| compound | symmetry | system | functional | remark | result | expt. |
|---|---|---|---|---|---|---|
| Mg2Zn2S3Te | Amm2, #38 | - | MACE-MPA-0 (machine-learned potential) | - | ΔH_f -0.9 eV atom⁻¹ | - |
| γ′-Ni4N | - | biaxially strained by -2.4% in the (001) plane | HSE06 hybrid DFT | - | computed bandgap energy 0.0 eV | - |
| MgTe | F-43m | - | HSE12 | - | computed minimum direct energy gap 3.521 eV | band gap = 3.5 eV (quoted in the Experimental column of Table 1) |
| MoGeSi | F222 | on the lattice of TiGeSi | HISS | doubtful | computed minimum direct energy gap 0.759 eV | - |
| beta-Sn | - | - | r2SCAN+rVV10 | - | V/N 27 Å³/atom | volume = 27.06 Å³/atom (298 K, diffraction) |
| CaGeO3 perovskite | Pnma, #62 | biaxially strained by -0.75% in the (100) plane | HSE06 hybrid DFT | - | computed minimum direct energy gap 4.147 eV | - |
| Hf2Ti2SSe7 | P3m1, #156 | biaxially strained by +1% in the (0001) plane | r2SCAN+D3(BJ) | - | lattice parameter along the a axis 3.675 angstrom; lattice parameter c 24.15 angstrom; crystallographic density D_x 6.098 g cm⁻³; ⟨d_NN⟩ 2.596 angstrom; min. S–1NN distance 2.538 angstrom; d_max from S to its first coordination shell 2.538 angstrom | - |
| Rb2TaSBr5 | I4mm, #107 | - | rSCAN | - | computed minimum direct energy gap 2.113 eV | - |
| Cs3Au2Br | Immm, #71 | - | LAK | - | computed bandgap energy 2.9 eV | - |
| Ta3Mo5 | Fmmm, #69 | - | BEEF-vdW | - | V/N 17 Å³/atom | - |
| A15 V3Ir | Pm-3n, #223 | +1.5% [001] uniaxial strain | DFT (PBEsol) | - | lowest zone-centre optic mode frequency (negative when imaginary) 132.9 cm-1 | - |
| TaIrSi | F-43m, #216 | - | MS2 | doubtful: it includes the strain energy of another functional's geometry | ΔH_f -0.6 eV atom⁻¹ | - |